Calculated properties

formula & space group & case & theory & remark & result & observed \\
\hline
TaCr2 & P63/mmc & at 20 GPa & SevenNet-l3i5 (machine-learned potential) & - & cell volume per atom 13.0 Å3/atom & TaCr2 (P63/mmc) at ambient pressure: volume = 14.11 Å³/atom (diffraction) \\
rock-salt AsIn & Fm-3m, #225 & - & HSEsol & - & calculated band gap E_g 0.00 eV & AsIn (phase not stated): band gap = 0.36 eV (typical value) \\
ordered HgS0.2Se0.8 & R3m, #160 & under uniaxial strain of +2% in the [0001] direction, other dimensions fixed & r2SCAN meta-GGA & - & ΔE vs. the undeformed cell 2.774 meV/atom; σ (uniaxial, tension positive) 1.570 GPa & - \\
Rb3Sr & Pm-3m, #221 & - & SCAN & - & density of states within about 0.2 eV of the Fermi energy 1.056 states/eV per atom; Fermi-surface average of v_F 5.058 10⁵ m/s & - \\
ordered Sc0.5In0.5N & R-3m, #166 & - & DFT-LDA & - & elastic tensor component C13 112.1 GPa; elastic tensor component C33 376.1 GPa; elastic tensor component C44 90.06 GPa & - \\
LaNaO6Zr2 & Imm2, #44 & +1.2% (001) biaxial strain & DFT (PBEsol) & without LO-TO splitting & maximum zone-center phonon frequency (no LO-TO splitting) 769 1/cm & - \\
diamond-cubic Ge & - & - & DFT (PBEsol) & - & ν_H 0.212; empirical Vickers hardness estimate 7.258 GPa; polycrystalline P-wave velocity 4.991 km s⁻¹; polycrystalline transverse sound velocity 3.016 km s⁻¹; Debye temperature from elastic wave velocities 349.9 K & Poisson's ratio = 0.27 (diamond, 300 K), Vickers hardness = 780 kgf/mm² (diamond), longitudinal speed of sound = 5400 m/s, or 5.4 km/s (low frequency), transverse speed of sound = 3.207 km/s (cubic, 0 K), Debye temperature = 370 K (diamond) \\
Al2LuO6Y & R32, #155 & +1% (10-10) biaxial strain & DFT (PBEsol) & doubtful: the cells may differ in a second way, such as a distortion that only some of them made, so their differences needn't come from the stated change & ΔE vs. the undeformed cell 1.203 meV/atom; avg. in-plane stress (+ = tension) 2.802 GPa & - \\
Ga2GeMgN4 & I-4, #82 & +3% (110) biaxial strain & PBE0@PBE & - & calculated direct gap E_g,dir 3.293 eV & - \\
Ge2Si2VW & P4/mmm, #123 & +1% (001) biaxial strain & optB88-vdW & - & cell volume per atom 14.8 Å3/atom & - \\
C2SiTi & P3m1, #156 & - & r2SCAN meta-GGA & - & direction-averaged hole mass m_h (harmonic mean) 0.668 m_0 & - \\
Y2O3 & Pbcn & - & LAK & - & cell volume per atom 14.5 Å3/atom & Y2O3 (Ia-3): volume = 14.87 Å³/atom (diffraction) \\